Computed values

compound & space group & case & theory & remark & result & experiment \\
\hline
α-MoO$_3$ & - & 2D form, 2-layer slab & LDA & - & cleavage energy E$_{cl}$ 0.41 J m-2 & - \\
Fe2Ni3 & C2/m & - & PBEsol & doubtful: it includes the strain energy of another functional's geometry & heat of formation 0.00 eV atom⁻¹ & - \\
VMoTe$_4$ & P$\bar{6}$m2, #187 & neutral antisite vanadium on the tellurium sublattice (next to 3 Mo), supercell of 24 atoms & rev-vdW-DF2 & - & average outward relaxation of the first-neighbor shell around the defect -0.112 Å; max. displacement of host atoms 0.116 Å & - \\
YNaS$_2$ & R$\bar{3}$m, #166 & magnesium incorporated on the yttrium sublattice (MgY), 1 out of 7 & PBE & - & energy of substitution 3.91 eV & - \\
ordered Ge$_{0.25}$Si$_{0.75}$ & Pmc2$_1$, #26 & (0 1 0) face, H-capped slab of thickness 6.7 Å & r2SCAN & - & slab thickness between the outermost non-H nuclei 4.373 Å; smallest separation between two non-hydrogen atoms 2.345 Å & - \\
ordered Cd$_{0.5}$Zn$_{0.5}$Se & P$\bar{4}$m2, #115 & neutral zinc monovacancy (VZn), biaxially strained by +3% in the (001) plane, cell of 32 atoms & PBEsol & doubtful: the moment doesn't fit the electron count, so bands are partly filled on this k-mesh & net spin magnetisation per cell 0.883 μ_B; largest local spin magnetic moment μ$_{spin}$ 0.075 μ_B & - \\
ordered Ge$_{0.75}$Si$_{0.25}$O$_2$ & C2/m, #12 & neutral germanium monovacancy (VGe) (site 2 of 2), supercell of 36 atoms & PBEsol & - & average outward relaxation of the first-neighbor shell around the defect 0.095 Å; max. displacement of host atoms 0.152 Å & - \\
nickeline (NiAs) & P6$_3$/mmc, #194 & (11$\bar{2}$0) face, 3.6-Å-thick slab & LDA & - & WF 4.89 eV & - \\
ordered ZnS$_{0.5}$Te$_{0.5}$ & P3m1, #156 & (11$\bar{2}$0) face, 6.1-Å-thick slab & HSE06@PBE & - & valence band maximum below the vacuum level 6.16 eV & - \\
Al$_2$CuCo & Pmn2$_1$, #31 & - & PET-OMat-S (machine-learned potential) & - & bulk modulus K 138 GPa & - \\
BeSiP2 & R3m & (11-20) surface, 10.8 Å film & HSE06@PBE & - & CBM depth below vacuum 4.85 eV & - \\
Al$_3$PSb$_2$ & Cm, #8 & arsenic incorporated on the phosphorus sublattice (AsP), 1 out of 5 & PET-MAD-S 1.6 (machine-learned potential) & - & energy of substitution 0.09 eV & - \\
Zn$_3$MgGe$_2$Si$_2$N$_8$ & P1, #1 & - & r2SCAN & doubtful & hole effective mass (harmonic mean over directions) 0.804 m_e & - \\
MgAl2 & Cmcm & (100) surface, 4.2 Å film & r2SCAN & doubtful & D(E) averaged from about 0.2 eV below to about 0.2 eV above E$_F$ 0.384 states/eV per atom & - \\
Ag$_2$CsCl$_2$I & P2$_1$/m, #11 & - & PBEsol & - & mean electronic dielectric constant ε$_∞$ 3.690; long-wavelength index of refraction (isotropic average) 1.921 & - \\
CdI2-type PtO$_2$ & - & 2D form, 2-layer slab & PBEsol & - & hole effective mass (harmonic mean over directions) 2.073 m_e & - \\
MgTe & F$\bar{4}$3m, #216 & bismuth incorporated on the tellurium sublattice (BiTe), 1 out of 16 & PBEsol+D3 & - & calculated width of the largest electronic gap close to E$_F$ 1.615 eV; calculated occupied-unoccupied gap 0.000 eV & undoped MgTe (F-43m): band gap = 3.6 eV \\
B20 MnSi & - & (0 0 1) face, 6.7-Å-thick slab & PBEsol & - & average nearest-neighbour interatomic distance 2.324 Å; vertical distance between the film's topmost and bottommost nuclei 5.263 Å; shortest interatomic distance 2.304 Å & - \\
NiPtGeSi & Pm, #6 & zinc incorporated on the platinum sublattice (ZnPt) (next to 2 Ge, 2 Ni, 2 Pt and 4 Si), 1 out of 8 & r2SCAN & - & D(E) averaged from about 0.4 eV below to about 0.4 eV above E$_F$ 0.336 states/eV per atom & - \\
GaInScN$_3$ & P3m1, #156 & (11$\bar{2}$0) face, 6.3-Å-thick slab & r2SCAN & - & CBM depth below vacuum 4.46 eV & - \\
zinc-blende InN & - & (1 1 0) face, 8.8-Å-thick slab & revPBE+D3(BJ) & - & CBM depth below vacuum 4.55 eV & InN (P63mc): electron affinity = 5.7 eV \\
L12 Pb$_3$La & Pm$\bar{3}$m, #221 & - & PBE & doubtful & mean Fermi velocity ⟨v$_F$⟩ 4.849 10⁵ m/s & - \\
SnGeSeTe & Pm, #6 & 2D form, number of layers: 1 & PBE0@PBE & doubtful & valence band maximum below the vacuum level 5.21 eV & - \\
SnHfS$_2$Se$_2$ & P3m1, #156 & neutral antisite tin on the selenium sublattice (SnSe) (next to 3 Sn), 24-atom supercell, referenced to the pure elements & PET-OMat-S (machine-learned potential) & doubtful: it includes the strain energy of another functional's geometry & formation energy E$_f$ 1.26 eV & - \\
gray antimony (Sb) & - & (11$\bar{2}$0) face, 8.7-Å-thick slab & PBE & - & average nearest-neighbour interatomic distance 2.892 Å; vertical distance between the film's topmost and bottommost nuclei 6.344 Å; shortest interatomic distance 2.870 Å & - \\
NbTaLu$_2$O$_8$ & P2, #3 & - & TPSS & - & hole effective mass (harmonic mean over directions) 1.713 m_e & - \\
HfNBr & - & sulfur incorporated on the bromine sublattice (SBr) in a sheet, 1 out of 8 & PBEsol & - & lattice constant a 3.577 Å; distance between the outermost atomic planes 6.520 Å; average distance from the impurity site to the 6 nearest atoms 2.814 Å; relative change in area per atom -0.404 % & - \\
PtPdTe$_2$ & P$\bar{3}$m1, #164 & (11$\bar{2}$0) face, 10.5-Å-thick slab & WC & - & D(E) averaged from about 0.2 eV below to about 0.2 eV above E$_F$ 0.587 states/eV per atom & - \\
Y$_3$Au$_3$Se$_4$S$_2$ & R3, #146 & - & HSE06 & doubtful: it includes the strain energy of another functional's geometry & mixing energy relative to AuYS$_2$ and AuYSe$_2$ in the P3m1 structure -36.85 meV per atom & - \\
HfNF & F$\bar{4}$3m, #216 & (1 1 0) face, 16.3-Å-thick slab & PBEsol & - & valence band maximum below the vacuum level 5.03 eV & - \\
GaS & R$\bar{3}$m, #166 & 2D form, 2-layer slab & HSE06@PBE & - & CBM depth below vacuum 3.59 eV & - \\
wurtzite ZnSe & P63mc & (10-10) surface, 6.9 Å film & PBE+D3(BJ) & - & CBM depth below vacuum 3.64 eV & ZnSe (F-43m): electron affinity = 4.09 eV (approximate value) \\